Crystal & Symmetry & Case & Theory & Remark & Result & lab value \\
\hline
AuLiS & Cmcm & - & PET-OMAD-S (machine-learned potential) & - & modulus of rigidity (Hill average) 7.67 GPa; E$_{Hill}$ 21.09 GPa; Poisson's ratio (Hill) 0.374; polycrystalline longitudinal sound velocity 2.352 km s⁻¹; polycrystalline shear wave velocity 1.054 km s⁻¹; Debye characteristic temperature from elastic data 132.9 K & - \\
C$_{6}$H$_{6}$O$_{4}$ & P2$_{1}$ & at 4 GPa & r²SCAN+D3(BJ) & - & a-axis length 5.176 Å; unit cell dimension b 6.898 Å; lattice parameter c 6.945 Å; ρ 1.907 g cm⁻³; average nearest-neighbor distance 1.160 Å; minimum distance from H to its nearest neighbors 1.073 Å & C6H6O4 (P21): a = 5.753, b = 7.029, c = 7.815 Å (single crystal, 173 K, single-crystal X-ray diffraction, on the paper's own axes) \\
In$_{4}$NPSb$_{2}$ & R3m & (0001) biaxial strain, ε = -3% & DFT (r2SCAN) & - & a-axis length 4.109 Å; lattice parameter c 43.31 Å; ρ 5.883 g cm⁻³; average nearest-neighbor distance 2.492 Å; minimum distance from N to its nearest neighbors 2.165 Å; longest N bond length in the first coordination shell 2.165 Å & - \\
Ba$_{3}$C & Cmme & - & HISS & - & density of states within about 0.2 eV of the Fermi energy 1.034 states/eV per atom & - \\
Sc2TiN3 & P-3m1 & - & MACE-MPA-0 (machine-learned potential) & - & V/N 11 Å^3/atom & - \\
RhC$_{6}$N$_{6}$H$_{3}$ & P$\bar{3}$1m & (0001) plane strained biaxially by +2.4%, remaining dimensions unchanged & DFT (r2SCAN) & - & direction-averaged hole mass m$_{h}$ (harmonic mean) 2.833 m_0; strain-induced change in total energy 4.895 meV atom⁻¹; half-trace of the in-plane stress tensor (compression negative) 2.367 GPa & - \\
GaHgSe$_{2}$ & I4/mcm & at 6 GPa & DFT (PBEsol) & - & density of states within about 0.2 eV of the Fermi energy 0.366 states/eV per atom & - \\
Bi$_{2}$GaSn & Fm$\bar{3}$m & - & hybrid DFT (HSE06) & - & bulk modulus B 49 GPa & - \\
Hf$_{2}$In$_{4}$O$_{12}$Si & P1 & - & DFT (PBEsol) & - & calculated E$_{g}$^dir 2.458 eV & - \\
CoIrLu$_{2}$ & P4/mmm & at 10 GPa & DFT (LDA) & - & density of states within about 0.2 eV of the Fermi energy 0.423 states/eV per atom; mean Fermi speed 3.781 10⁵ m/s; largest single-site spin moment (m$_{max}$) 0.000 Bohr magnetons & - \\
Cl$_{6}$CrInSn & P3 & sheared by +4.5% between the [1$\bar{1}$00] and [11$\bar{2}$0] axes & rVV10 & doubtful & direction-averaged hole mass m$_{h}$ (harmonic mean) 2.034 m_0 & - \\
Li$_{4}$NpO$_{5}$ & I4/m & - & BEEF-vdW & - & modulus of rigidity (Hill average) 54.62 GPa; E$_{Hill}$ 133.7 GPa; elastic constant C$_{11}$ 139.6 GPa; elastic constant C$_{12}$ 43.83 GPa; elastic constant C$_{13}$ 49.19 GPa; elastic constant C$_{33}$ 165.7 GPa & - \\